First-principles data

With hybrid DFT (HSE06), we obtain for B2 CoGa in Pm-3m (+1% biaxial strain in the (111) plane) (remark: without LO-TO splitting) a top optical phonon of 248 cm⁻¹. With DFT (r2SCAN), we obtain for ZnCaGe in P4/nmm (remark: without LO-TO splitting) a top optical phonon of 206 cm⁻¹. With DFT-PBEsol, we obtain for zirconium dialuminide in P6/mmm (remark: without LO-TO splitting) a top optical phonon of 408 cm⁻¹. Calculations on Ga₂BP₃ in I4̄m2 with DFT-PBEsol (remark: without LO-TO splitting) yield a top optical phonon of 648 cm⁻¹. Calculations on alpha-titanium (+2.4% equibiaxial strain in (101̄0)) with vdW-DF (remark: without LO-TO splitting) yield a top optical phonon of 147 cm⁻¹. Calculations on Pt₂Nb₂Ca in I4/mmm with hybrid DFT (HSE06) (remark: without LO-TO splitting) yield a top optical phonon of 210 cm⁻¹. With PET-OMat-S (machine-learned potential), we obtain for KYNa₂I₅Br in P1 (remark: without LO-TO splitting) a top optical phonon of 171 cm⁻¹. With PET-OMAD-S (machine-learned potential), we obtain for BeNaAs in P6̄m2 (constrained to the NaBeP lattice) (remark: without LO-TO splitting) a top optical phonon of 669 cm⁻¹. Calculations on Ti2ZrVGe2 in P-4m2 (-0.5% biaxial strain in the (001) plane) with DFT (r2SCAN) (remark: without LO-TO splitting) yield a top optical phonon of 333 cm⁻¹. Calculations on InCdTlI₂Br₄ in C2 with r2SCAN+D3(BJ)-ATM (remark: without LO-TO splitting) yield a top optical phonon of 176 cm⁻¹. Calculations on MgHfIrTl in F-43m with PBEsol+D3(BJ)-ATM (remark: without LO-TO splitting) yield a top optical phonon of 286 cm⁻¹. Calculations on Mo6IrPt in P4/mmm with DFT-PBEsol (remark: without LO-TO splitting) yield a top optical phonon of 244 cm⁻¹. Calculations on magnesium germanium nitride in R3m with DFT-PBEsol (remark: without LO-TO splitting) yield a top optical phonon of 822 cm⁻¹. With hybrid DFT (HSE06), we obtain for PtTe in R3m (remark: without LO-TO splitting) a top optical phonon of 197 cm⁻¹. As measured, PtTe (R-3m) has a highest zone-centre phonon of 185.1 cm⁻¹ (film, Raman). With PET-OMat-S (machine-learned potential), we obtain for FeMn₂Ti₃ in P4/mmm (+3% equibiaxial strain in (001)) (remark: without LO-TO splitting) a top optical phonon of 311 cm⁻¹. Calculations on kotulskite (PdTe) in P63/mmc (+1% biaxial strain in the (0001) plane, other dimensions held) with DFT-PBEsol (remark: without LO-TO splitting) yield a top optical phonon of 183 cm⁻¹. Calculations on ordered Ge₀.₅Si₄.₅C in Pmm2 (uniaxially strained by +2.4% along [100]) with PET-MAD-S 1.6 (machine-learned potential) (remark: without LO-TO splitting) yield a top optical phonon of 649 cm⁻¹. With PET-MAD-S 1.6 (machine-learned potential), we obtain for GaLa₄Mg in P4/mmm (remark: without LO-TO splitting) a top optical phonon of 194 cm⁻¹. With PET-OMAD-S (machine-learned potential), we obtain for WTaSi₂As₂ in P4mm (remark: without LO-TO splitting) a top optical phonon of 439 cm⁻¹. Calculations on PbSH2 in Cm with r2SCAN+rVV10 (remark: doubtful: it relaxed to a cell whose proportions differ from the given one's by over 8%; without LO-TO splitting) yield a top optical phonon of 4332 cm⁻¹. Calculations on In2Ga4PAs5 in Pmm2 with SevenNet-l3i5+D3(BJ) (machine-learned potential) (remark: without LO-TO splitting) yield a top optical phonon of 347 cm⁻¹. With hybrid DFT (HSE06), we obtain for Pt3Al in Fm-3m (remark: without LO-TO splitting) a top optical phonon of 201 cm⁻¹. With DFT-PBEsol, we obtain for NiTaSi in P6̄2m (remark: without LO-TO splitting) a top optical phonon of 435 cm⁻¹. With PET-OMAD-S (machine-learned potential), we obtain for La₂Ge₂Te in R3̄m (remark: without LO-TO splitting) a top optical phonon of 184 cm⁻¹.